PBE gives a GdScSi2(010) slab in Amm2 (12.5 Å thick) a surface energy γ of 1.58 J/m². LDA gives V(Al)^{0} (site 4 of 5) in Al5PAs4 in Cm (supercell size: 30 atoms) a maximum atom-resolved spin moment of 0.092 Bohr magnetons. As measured, K2S (Fm-3m) has a volume of 33.65 Å³/atom (diffraction). PBE gives antifluorite K2S a volume of 34.7 Å³ per atom. r2SCAN predicts that PdZnAl6 in Pmmm has a density of states within about 0.4 eV of the Fermi energy of 0.324 states/eV per atom. LDA gives Se(Cl) in β-ZrNCl (on 1 of 8 sublattice sites) a total spin moment per cell of 0.969 Bohr magnetons and a maximum atom-resolved spin moment of 0.502 Bohr magnetons. r2SCAN gives the (100) surface of TiVO4 in P-421m (4.6 Å film) (remark: doubtful: it includes the strain energy of another functional's geometry) a surface energy γ of 0.92 J/m². LDA predicts that CdZn5S5O in P3m1 has a formation enthalpy of -0.90 eV per atom. revTPSS gives P(Ga)^{0} in GaBP2 in P3m1 (supercell size: 36 atoms) a computed gap between the highest occupied and lowest unoccupied levels of 0.164 eV. PBE gives Hg3Zn3TeS2Se3 in P31m a volume of 26.6 Å³ per atom. In the lab, SiS2 (I-42d) shows a volume of 21.34 Å³/atom (diffraction). PBE predicts that tetragonal SiS2 in I-42d has a volume of 23.1 Å³ per atom. PBE gives a WSiC2(11-20) slab in R3m (6.2 Å thick) a mean nearest-neighbor separation of 1.888 Å, a slab thickness between the outermost nuclei of 4.903 Å and a shortest nearest-neighbor distance of 1.810 Å. PBEsol predicts that V(Sb)^{0} in zinc-blende AlSb (supercell size: 32 atoms) (remark: doubtful) has a total spin moment per cell of 0.301 Bohr magnetons and a maximum atom-resolved spin moment of 0.012 Bohr magnetons. r2SCAN predicts that InGaAl2N4 in I-4 has a cell length a of 4.567 Å, a c lattice constant of 9.040 Å, a D_calc of 5.189 g/cm³, a mean nearest-neighbor separation of 1.933 Å and a shortest nearest-neighbor distance of 1.889 Å. r2SCAN gives a xenotime YPO4(110) slab in I41/amd (9.7 Å thick) a conduction band minimum below the vacuum level of 2.22 eV. In experiments on InS (Pnnm), the volume is 23.29 Å³/atom (diffraction). PBE predicts that InS in Pnnm has a volume of 26.1 Å³ per atom. rev-vdW-DF2 predicts that SnGeS2 in Pmc21 has a volume of 22.7 Å³ per atom. PBE gives V(F)^{0} in CaF2 in I4/mmm (+1% biaxial strain in the (001) plane, 24-atom supercell) a total spin moment per cell of 1 Bohr magnetons and a maximum atom-resolved spin moment of 0.030 Bohr magnetons. MACE-MPA-0 (machine-learned potential) predicts that WVO4 in Cmmm (remark: doubtful: it relaxed to a cell whose proportions differ from the given one's by over 8%) has a volume of 11.5 Å³ per atom. MACE-MPA-0 (machine-learned potential) gives a Sc3In2N5(010) slab in Immm (4.6 Å thick) a surface energy γ of 1.08 J/m². PBE predicts that AgCuAl2 in R3m has a lowest zone-centre optic mode frequency (negative when imaginary) of 75.12 cm-1. MACE-MPA-0 (machine-learned potential) gives Te(Br) in rock-salt LiBr (on 1 of 16 sublattice sites) a substitution energy of 3.08 eV. PET-OMat-S (machine-learned potential) gives an In2NP(11-20) slab in P3m1 (5.7 Å thick) a surface energy γ of 0.55 J/m². PET-OMat-S (machine-learned potential) predicts that HfWC in P3m1 has a G_VRH of 106.3 GPa, a polycrystalline Young's modulus (Hill) of 274.6 GPa, a C11 of 399.2 GPa, a C12 of 117.8 GPa, a C13 of 136.0 GPa and a C33 of 396.7 GPa. PBE gives CrNi2S4 in Fd-3m a density of states within about 0.4 eV of the Fermi energy of 0.713 states/eV per atom. LDA predicts that GaAlNP in P3m1 (remark: doubtful) has a G_VRH of 57.71 GPa, a polycrystalline Young's modulus (Hill) of 150.0 GPa, a C11 of 194.3 GPa, a C12 of 96.83 GPa, a C13 of 75.07 GPa and a C33 of 242.8 GPa. revPBE+D3(BJ) gives the (0001) surface of K3P in P63/mmc (15.2 Å film) a computed band-gap energy of 0.33 eV. PET-OMat-S (machine-learned potential) predicts that Zn(Ni) in LaNiBN in P4/nmm (on 1 of 8 sublattice sites) has a substitution energy of 0.86 eV. r²SCAN+D4 gives a sheet of BiSbTe3 in P2/m (1 layer thick) (remark: doubtful: it includes the strain energy of another functional's geometry) a formation enthalpy of -0.15 eV per atom. GLLB-SC predicts that a sheet of SnPtS4 in P2/m (number of layers: 2) has a computed band-gap energy of 1.99 eV. PBEsol predicts that V(In)^{0} (next to 4 Sb) in InAlSbAs in P3m1 (supercell size: 36 atoms) (remark: doubtful) has a total spin moment per cell of 0.110 Bohr magnetons and a maximum atom-resolved spin moment of 0.010 Bohr magnetons. WC gives a zinc-blende SiGe(110) slab (H-terminated 9.9 Å slab) an ionization potential (IP) of 4.53 eV. WC gives a MnP-type CrP(001) slab in Pnma (11.8 Å thick) (remark: doubtful) a vacuum work function of 4.88 eV.